Computed values

We ran r2SCAN meta-GGA on ordered Sc$_{1.5}$In$_{0.5}$N (P6$_3$/mmc, No. 194) and found that its magnetic moment per atom is 0.00 μB/atom.
We ran r2SCAN+U on K$_3$Mn$_2$O$_8$ (R$\bar{3}$m, No. 166) and found that its crystal density is 2.95 g/cc, its decomposition energy ΔE$_d$ (compound minus competing phases) is 43 meV/atom and its total density of states (TDOS) at E$_F$ is 0.29 per eV per atom.
When Li$_2$MgGeO$_4$ (Pc, No. 7) is calculated with strained cells' levels (r2SCAN, without spin-orbit coupling), the valence-band deformation potential is 2.4 eV.
We ran r2SCAN meta-GGA on Ti$_2$Pd$_2$Au(100) (Cmcm, No. 63) and found that its work function φ is 4.85 eV.
We ran Boltzmann equation in r2SCAN on TbZnSbO (P4/nmm) and found that its Wigner coherence term as a fraction of the total lattice thermal conductivity at 300 K (r2SCAN, Boltzmann transport) is 5.58 %, its κ$_L$,max/κ$_L$,min at 300 K (r2SCAN, BTE) is 2.14, its minimum over directions of the lattice thermal conductivity κ$_l$ at 300 K from r2SCAN Boltzmann transport is 1.53 W m-1 K-1, its mean fractional phonon linewidth at T = 300 K from r²SCAN Boltzmann transport calculations is 3.20 % and its r²SCAN-calculated mean κ$_{ph}$ at 300 K is 2.7 W m-1 K-1.
We ran r2SCAN meta-GGA on AcAlO$_3$ (Pm$\bar{3}$m, No. 221) and found that its electronic part of the relative permittivity (ε$_{el}$) is 4.14, its lowest optical phonon frequency at Γ is 179 cm⁻¹, its highest Γ-point phonon frequency including LO–TO splitting is 682 cm⁻¹ and its mean polar phonon frequency is 204 cm⁻¹.
When As2S5 (Fdd2) is calculated with r2SCAN meta-GGA, the r2SCAN electronic dielectric constant is 4.73.
We ran HSE06 hybrid DFT on Ba$_2$ThS$_4$ (Pbam, No. 55) and found that its computed minimum direct energy gap is 3.38 eV.
When BiMnInO5 (Pbam) is calculated with r2SCAN+U, the mean atomic volume is 12.7 A^3/atom.
We ran r2SCAN meta-GGA on AgCu$_2$PS$_4$ (I$\bar{4}$2m, No. 121) and found that its mean atomic volume is 18.4 A^3/atom.
When La$_4$IrAl (F$\bar{4}$3m, No. 216) is calculated with r2SCAN meta-GGA, the crystal density is 7.26 g/cc, the decomposition energy ΔE$_d$ (compound minus competing phases) is 4 meV/atom, the cohesion energy is 4.92 eV per atom and the total density of states (TDOS) at E$_F$ is 0.98 per eV per atom.
We ran r2SCAN+rVV10 on CeO (Fm-3m) and found that its maximum local magnetic moment is 0.68 μB, its spontaneous magnetization is 0.00 T, its absolute DOS spin polarization at E$_F$ is 0.00 % and its E(lowest non-FM order) − E(FM) is -28 meV per magnetic atom.
When Mn3Fe8Si5 (Pm-3m) is calculated with r2SCAN meta-GGA, the magnetic moment per atom is 0.00 μB/atom.
We ran Boltzmann equation in r2SCAN on ordered BeTe$_{0.5}$S$_{0.5}$ (I$\bar{4}$2d, No. 122) and found that its Wigner coherence term as a fraction of the total lattice thermal conductivity at 300 K (r2SCAN, Boltzmann transport) is 0.47 %, its ratio of the largest to the smallest principal lattice thermal conductivity at 300 K calculated with r2SCAN is 1.12, its κ$_{lat}$ along the lowest-conductivity axis (T = 300 K, r²SCAN) is 30.81 W m-1 K-1, its mean phonon Γ/ω (r2SCAN, 300 K) is 0.4 % and its Tr(κ$_L$)/3 at 300 K from DFT (r2SCAN) and the Boltzmann transport equation is 32.08 W m-1 K-1.
When pyrite-type RhO$_2$ is calculated with r2SCAN meta-GGA, the mean atomic volume is 9.5 A^3/atom.
We ran r2SCAN meta-GGA on Sc$_5$O (C2/c, No. 15) and found that its formation enthalpy is -0.98 eV per atom.
When O3-type NaFeO$_2$ is calculated with PBEsol+DMFT at 600 K with no U on the anions, paramagnetic, at long wavelengths, the DMFT refractive index n in the long-wavelength limit is 1.798.
We ran r2SCAN+U on Ba$_6$Mo$_3$O$_{14}$ (P3, No. 143) and found that its lowest optical phonon frequency at Γ is 34 cm⁻¹.
When Hf$_2$SnSb$_3$ (P$\bar{4}$m2, No. 115) is calculated with r2SCAN+rVV10, the mean atomic volume is 23.5 A^3/atom.
When SrMg$_5$Al$_2$(103) (Immm, No. 71) is calculated with r2SCAN meta-GGA, the γ$_{surf}$ is 0.74 J m-2.
We ran PBEsol with the coupling to phonons, with spin-orbit coupling on Ti$_2$InN (P6$_3$/mmc, No. 194) and found that its γ (with SOC) is 7.21 mJ/(mol K²).
We ran r2SCAN meta-GGA on the (210) surface of C15 MgZn2 (Fd-3m) and found that its γ$_{surf}$ is 1.06 J m-2.
When Hf$_3$ZrBN$_3$ (Pm$\bar{3}$m, No. 221) is calculated with r2SCAN meta-GGA, the formation enthalpy is -1.68 eV per atom.
We ran DFT (PBEsol) on Ti$_3$N$_2$(11$\bar{2}$6) (R$\bar{3}$c, No. 167) and found that its work function φ is 3.29 eV.
When La$_3$InS$_6$ (R$\bar{3}$, No. 148) is calculated with DD-RSH-CAM with spin-orbit coupling, the computed energy by which the lowest direct gap exceeds the band gap with the DD-RSH-CAM functional is 0.09 eV.
When L11 PdPt (R-3m) is calculated with r2SCAN meta-GGA, the computed E$_g$ is 0.00 eV.
When B-type Dy$_2$O$_3$ is calculated with r2SCAN meta-GGA, the shear modulus is 71 GPa and the Young's modulus E is 186 GPa. In experiments on Dy2O3 (Ia-3), the shear modulus is 65 GPa (ceramic, 298 K, extrapolated to zero porosity) and the Young's modulus is 186 GPa (powder, sonic resonance).
We ran r2SCAN meta-GGA on Sc$_2$SbTe (R$\bar{3}$m, No. 166) and found that its formation enthalpy is -1.23 eV per atom.
We ran r2SCANh on Cu4TiS4 (I-42m) and found that its computed E$_g$ is 2.24 eV.
When Na$_3$AgSn$_2$O$_6$ (C2/m, No. 12) is calculated with r2SCANh, the electronic part of the relative permittivity (ε$_{el}$) is 3.47, the lowest optical phonon frequency at Γ is 38 cm⁻¹ and the highest Γ-point phonon frequency including LO–TO splitting is 589 cm⁻¹.
We ran r2SCAN meta-GGA on B3 ZnO and found that its computed E$_g$ is 1.12 eV. In the lab, it shows a band gap of 3.27 eV (zinc blende).
We ran HSE06, of the electrons alone, at long wavelengths on Na$_2$ZnSi$_3$O$_8$ (P2$_1$, No. 4) and found that its birefringence Δn is 0.022 and its refractive index n is 1.544.